Calculated properties

Hf4InPtN2 (space group P-6m2); PET-OMat-S (machine-learned potential); shear modulus (Hill average) 76.89 GPa; Young's modulus (Hill average) 198.8 GPa; elastic constant C11 248.5 GPa; elastic constant C12 106.6 GPa; elastic constant C13 116.1 GPa; elastic constant C33 262.5 GPa
CuV<sub>2</sub>Te<sub>4</sub> (space group C2/m); HSE12; volume 24.1 Å³/atom
HfVTa<sub>4</sub>Nb<sub>4</sub> (space group P-1); PET-OMAD-S (machine-learned potential); energy of formation 0.05 eV/atom
KNaS (space group P6<sub>3</sub>/mmc); HSE06; energy of formation -1.11 eV/atom
calcium squarate (space group I4<sub>1</sub>/amd); AM05; energy of formation -1.15 eV/atom
Al3P2Sb (space group I-4m2), +1% uniaxial strain along [001]; PBEsol; calculated band gap 0.84 eV
InGa<sub>5</sub>Sb<sub>6</sub> (space group R3), -2% biaxial strain in the (0001) plane; HSE06; calculated band gap 0.65 eV
K2ZnSnSeTe3 (space group Cm); r2SCAN; calculated smallest direct gap 0.322 eV
Hf2Zr3NbN6 (space group P-6m2); PBEsol+DMFT; calculated band gap 0.00 eV
Mg<sub>3</sub>Cu<sub>3</sub>S<sub>4</sub>Te<sub>2</sub> (space group P3m1), at 2 GPa; PBEsol; calculated band gap 0.00 eV
Mg5ZnO6 (space group P2/m); PBEsol; volume 9.4 Å³/atom
CaCdO<sub>2</sub> (space group P3<sub>1</sub>21), on the lattice of SrCdO2; HSE06; calculated band gap 2.63 eV; vs lab value: unstrained Cd0.5Ca0.5O (alloy, Fm-3m): optical gap 2.83 eV